Computed values

We ran rVV10 on SnZnO2 (space group P4mm) and found that its volume is 17.4 Å³ per atom.
As measured, ZrTiO4 (orthorhombic alpha-PbO2 type, disordered, Pbcn) has a formation enthalpy of -2015 kJ/mol (powder, 298 K, oxide-melt solution calorimetry with tabulated oxide enthalpies). When rhombohedral zirconium titanate (space group R-3m) is calculated with PBE, the formation energy is -3.04 eV per atom.
We ran r2SCAN on orthorhombic NbMoC2 (space group Pmm2) and found that its density of states within about 0.2 eV of the Fermi level is 0.611 states/eV per atom and its mean Fermi velocity is 3.680 10⁵ m/s.
As measured, RbLuS2 (R-3m) has a volume of 26.25 Å³/atom (293 K, diffraction). When rhombohedral RbLuS2 (space group R-3m) is calculated with PBE, the volume is 26.6 Å³ per atom.
We ran r²SCAN+rVV10 on a nanosheet of Li3AlGa2S6 and found that its electron affinity is 4.09 eV.
When SnSi3Ge4 (space group Amm2) (-3% biaxial strain in the (001) plane) is calculated with PBE, the lowest optical phonon at the zone centre (negative if imaginary) is 40.71 cm⁻¹.
We ran MACE-MPA-0 (machine-learned potential) on monoclinic Pt2Ir2GeSi3 (space group Pm) and found that its lowest optical phonon at the zone centre (negative if imaginary) is 55.46 cm⁻¹.
When tetragonal ZnLaScO4 (space group I4mm) is calculated with PBE, the theoretical smallest direct gap is 1.690 eV.
We ran PBE on rhombohedral NaLiNb2O6 (space group R3) (at 3 GPa) and found that its volume is 11.6 Å³ per atom.
When a nanosheet of CuC2N2Se2 is calculated with PW91, the work function is 5.22 eV.
We ran PBE on orthorhombic PdNi3GeSi (space group Pmma) (at 6 GPa) and found that its density of states within about 0.4 eV of the Fermi level is 0.557 states/eV per atom.
When trigonal Ga4Al2P3As3 (space group P3m1) is calculated with SevenNet-l3i5 (machine-learned potential) (remark: without LO-TO splitting), the highest zone-center phonon is 385 cm⁻¹.
Experimentally, HfTiO4 (orthorhombic alpha-PbO2 type, disordered, Pbcn) has a formation enthalpy of -2034 kJ/mol, or -3.513 eV/atom (powder, 298 K, oxide-melt solution calorimetry with tabulated oxide enthalpies). When tetragonal hafnium titanate (space group P-4m2) is calculated with PBEsol, the formation energy is -3.30 eV per atom.
When orthorhombic Co4Pd3Ni (space group Amm2) is calculated with LAK (remark: doubtful: it includes the strain energy of another functional's geometry), the formation energy is 0.11 eV per atom.
When cubic PrAu2Cd (space group Fm-3m) (+2.25% biaxial strain in the (001) plane, other dimensions held) is calculated with r2SCAN (remark: not the ground state; doubtful: the cells may be in different spin or electronic states, so their differences needn't come from the stated change), the magnetic moment is 0.62 μB per atom.
We ran HSE06 on a nanosheet of Ga2TeSe and found that its theoretical band gap is 2.50 eV.